## ordered Si0.5Ge0.5 [I-4m2], SL with (m, n) = (3, 3)
r2SCAN results
density: 3.915 g/cm³
mean distance to the nearest neighbour: 2.393 Å
lattice constant a: 3.927 Å
lattice constant c: 16.62 Å
mean distance from Ge to its 4 nearest neighbours: 2.424 Å
mean distance from Si to its 4 nearest neighbours: 2.382 Å

## SrTiO3 [P4mm]
PBE results
density: 4.944 g/cm³
mean distance to the nearest neighbour: 2.080 Å
lattice constant a: 3.934 Å
lattice constant c: 3.981 Å
mean distance from Sr to its 12 nearest neighbours: 2.795 Å
experimental value: SrTiO3 (isometric, Pm-3m): density = 5.13 g/cm³ (single crystal)

## TiSnO4 [P-421m], SL with (m, n) = (4, 4)
PBEsol results
density: 5.652 g/cm³
mean distance to the nearest neighbour: 1.976 Å
lattice constant a: 4.681 Å
lattice constant c: 12.37 Å
mean distance from Ti to its 6 nearest neighbours: 1.968 Å
mean distance from Sn to its 6 nearest neighbours: 2.064 Å

## Co2NiPdSi3Ge [Pm], 1 + 1 superlattice
PBE results
density: 7.004 g/cm³
mean distance to the nearest neighbour: 2.315 Å
lattice constant a: 5.367 Å
lattice constant b: 3.231 Å
lattice constant c: 6.014 Å
β of the conventional cell: 90.67 °

## Ga2NP [R3m]
PBE results
density: 4.739 g/cm³
mean distance to the nearest neighbour: 2.089 Å
lattice constant a: 3.560 Å
lattice constant c: 17.66 Å
mean distance from Ga to its nearest neighbour: 2.053 Å

## ZrSnSSe3 [P3m1], 2 + 2 superlattice
PBE+D3(BJ) results
density: 5.455 g/cm³
mean distance to the nearest neighbour: 2.663 Å
lattice constant a: 3.754 Å
lattice constant c: 23.89 Å
mean distance from Sn to its 6 nearest neighbours: 2.682 Å
mean distance from Zr to its 6 nearest neighbours: 2.663 Å

## 1T-TiS2 [P-3m1]
r2SCAN+D3(BJ) results
density: 3.261 g/cm³
mean distance to the nearest neighbour: 2.416 Å
lattice constant a: 3.404 Å
lattice constant c: 5.685 Å
mean distance from S to its 3 nearest neighbours: 2.416 Å
experimental value: density = 3.27 g/cm³ (C6), a = 3.409, c = 5.703 Å (powder X-ray diffraction)

## PdIrCo4Pt2 [P2/m], SL with (m, n) = (1, 1)
PBEsol results
density: 14.94 g/cm³
mean distance to the nearest neighbour: 2.597 Å
lattice constant a: 4.603 Å
lattice constant b: 2.647 Å
lattice constant c: 8.574 Å
β of the conventional cell: 100.3 °

## cinnabar-type CdTe
PBE results
density: 6.176 g/cm³
mean distance to the nearest neighbour: 2.893 Å
lattice constant a: 4.618 Å
lattice constant c: 10.48 Å
mean distance from Cd to its 2 nearest neighbours: 2.893 Å
experimental value: CdTe (zincblende, F-43m): density = 5.87 g/cm³

## LuZr [P-6m2], SL with (m, n) = (3, 3)
PBE results
density: 8.516 g/cm³
mean distance to the nearest neighbour: 3.231 Å
lattice constant a: 3.359 Å
lattice constant c: 15.94 Å
mean distance from Lu to its 12 nearest neighbours: 3.370 Å
mean distance from Zr to its 12 nearest neighbours: 3.278 Å

## NiPd [P4/nmm], SL with (m, n) = (2, 2)
PBE results
density: 10.38 g/cm³
mean distance to the nearest neighbour: 2.533 Å
lattice constant a: 2.707 Å
lattice constant c: 7.204 Å
mean distance from Pd to its 12 nearest neighbours: 2.724 Å
mean distance from Ni to its 12 nearest neighbours: 2.591 Å

## SrEuTl4 [P-6m2], SL with (m, n) = (1, 1)
PBEsol results
density: 9.904 g/cm³
mean distance to the nearest neighbour: 3.127 Å
lattice constant a: 5.066 Å
lattice constant c: 7.974 Å
mean distance from Sr to its 14 nearest neighbours: 3.633 Å
mean distance from Eu to its 14 nearest neighbours: 3.598 Å

## ordered Ba0.5Sr0.5O2 [C2/m], SL with (m, n) = (2, 2)
PBEsol results
density: 4.182 g/cm³
mean distance to the nearest neighbour: 1.841 Å
lattice constant a: 8.145 Å
lattice constant b: 5.581 Å
lattice constant c: 10.09 Å
β of the conventional cell: 90.02 °

## Mg2Zn2SSeTe2 [P4mm], SL with (m, n) = (1, 1)
PBE results
density: 4.971 g/cm³
mean distance to the nearest neighbour: 2.641 Å
lattice constant a: 3.919 Å
lattice constant c: 11.87 Å
mean distance from Mg to its nearest neighbour: 2.641 Å
mean distance from Zn to its nearest neighbour: 2.580 Å

## Ga2AlInN2As2 [P3m1], 3 + 3 superlattice
PBEsol results
density: 5.433 g/cm³
mean distance to the nearest neighbour: 2.147 Å
lattice constant a: 3.581 Å
lattice constant c: 37.91 Å
mean distance from Al to its nearest neighbour: 1.884 Å
mean distance from In to its nearest neighbour: 2.165 Å

## ZrWC [P3m1]
PBEsol results
density: 11.24 g/cm³
mean distance to the nearest neighbour: 2.180 Å
lattice constant a: 3.116 Å
lattice constant c: 5.041 Å
mean distance from Zr to its 3 nearest neighbours: 2.267 Å

## ordered Ga0.5Al0.5P [P3m1]
PBEsol results
density: 3.245 g/cm³
mean distance to the nearest neighbour: 2.360 Å
lattice constant a: 3.848 Å
lattice constant c: 6.333 Å
mean distance from P to its 4 nearest neighbours: 2.362 Å

## RuPtIr2Co2 [Pm], SL with (m, n) = (1, 1)
LDA results
density: 17.25 g/cm³
mean distance to the nearest neighbour: 2.519 Å
lattice constant a: 4.606 Å
lattice constant b: 2.645 Å
lattice constant c: 6.309 Å
β of the conventional cell: 90.31 °

## CsLuScCAs [P4mm], SL with (m, n) = (1, 1)
PBEsol results
density: 4.834 g/cm³
mean distance to the nearest neighbour: 2.608 Å
lattice constant a: 4.505 Å
lattice constant c: 14.89 Å
mean distance from Lu to its 2 nearest neighbours: 2.337 Å
mean distance from Sc to its 2 nearest neighbours: 2.302 Å

## IrPt [P-6m2], SL with (m, n) = (3, 3)
PBEsol results
density: 22.03 g/cm³
mean distance to the nearest neighbour: 2.706 Å
lattice constant a: 2.725 Å
lattice constant c: 13.62 Å
mean distance from Ir to its 12 nearest neighbours: 2.719 Å
mean distance from Pt to its 12 nearest neighbours: 2.768 Å

## TaVC [P3m1]
PBE results
density: 10.75 g/cm³
mean distance to the nearest neighbour: 2.100 Å
lattice constant a: 3.028 Å
lattice constant c: 4.744 Å
mean distance from V to its 3 nearest neighbours: 2.062 Å

## MgZnSn2O6 [Pm], SL with (m, n) = (2, 2)
PBEsol results
density: 5.951 g/cm³
mean distance to the nearest neighbour: 2.035 Å
lattice constant a: 7.050 Å
lattice constant b: 3.417 Å
lattice constant c: 9.813 Å
β of the conventional cell: 92.74 °

## Cs4PdPtC4 [P-3m1], 2 + 2 superlattice
r2SCAN results
density: 4.968 g/cm³
mean distance to the nearest neighbour: 2.237 Å
lattice constant a: 5.688 Å
lattice constant c: 21.02 Å
mean distance from Pd to its 2 nearest neighbours: 2.009 Å
mean distance from Pt to its 2 nearest neighbours: 1.981 Å

## ordered Hf0.5Ti0.5C [P4/mmm]
PBEsol results
density: 9.314 g/cm³
mean distance to the nearest neighbour: 2.230 Å
lattice constant a: 3.164 Å
lattice constant c: 4.460 Å
mean distance from C to its 2 nearest neighbours: 2.230 Å

## In3GaAl2Sb3As3 [Pmm2], SL with (m, n) = (1, 1)
PBEsol results
density: 5.137 g/cm³
mean distance to the nearest neighbour: 2.584 Å
lattice constant a: 4.291 Å
lattice constant b: 4.345 Å
lattice constant c: 18.34 Å
mean distance from Sb to its 4 nearest neighbours: 2.713 Å

## Mo2Ni2Cu2AlIr [Pmmm], SL with (m, n) = (1, 1)
PBEsol results
density: 10.60 g/cm³
mean distance to the nearest neighbour: 2.594 Å
lattice constant a: 3.659 Å
lattice constant b: 3.677 Å
lattice constant c: 7.635 Å
mean distance from Al to its 12 nearest neighbours: 2.642 Å

## Co4NiPtCu2 [P2/m], SL with (m, n) = (1, 1)
PBEsol results
density: 11.26 g/cm³
mean distance to the nearest neighbour: 2.475 Å
lattice constant a: 4.309 Å
lattice constant b: 2.555 Å
lattice constant c: 8.412 Å
β of the conventional cell: 100.8 °

## PdNiTe2Se2 [P2], SL with (m, n) = (2, 2)
PBEsol results
density: 7.707 g/cm³
mean distance to the nearest neighbour: 2.480 Å
lattice constant a: 4.974 Å
lattice constant b: 7.526 Å
lattice constant c: 6.659 Å
β of the conventional cell: 91.48 °

## WMoSe2S2 [P3m1], SL with (m, n) = (2, 2)
PBE+D3(BJ) results
density: 7.489 g/cm³
mean distance to the nearest neighbour: 2.448 Å
lattice constant a: 3.214 Å
lattice constant c: 12.44 Å
mean distance from Se to its 3 nearest neighbours: 2.527 Å
mean distance from S to its 3 nearest neighbours: 2.409 Å

## Ta2SnSiC4 [P3m1], SL with (m, n) = (1, 1)
PBEsol results
density: 8.520 g/cm³
mean distance to the nearest neighbour: 2.032 Å
lattice constant a: 3.329 Å
lattice constant c: 11.30 Å
mean distance from Si to its 4 nearest neighbours: 1.966 Å
mean distance from Sn to its 4 nearest neighbours: 2.157 Å

## FeCuNi2 [P2/m]
PBE results
density: 8.615 g/cm³
mean distance to the nearest neighbour: 2.494 Å
lattice constant a: 4.377 Å
lattice constant b: 2.515 Å
lattice constant c: 4.444 Å
β of the conventional cell: 111.1 °

## ordered Mo0.5W0.5N [P3m1], SL with (m, n) = (4, 4)
PBEsol results
density: 12.91 g/cm³
mean distance to the nearest neighbour: 2.147 Å
lattice constant a: 2.833 Å
lattice constant c: 22.78 Å
mean distance from Mo to its 6 nearest neighbours: 2.166 Å
mean distance from W to its 6 nearest neighbours: 2.172 Å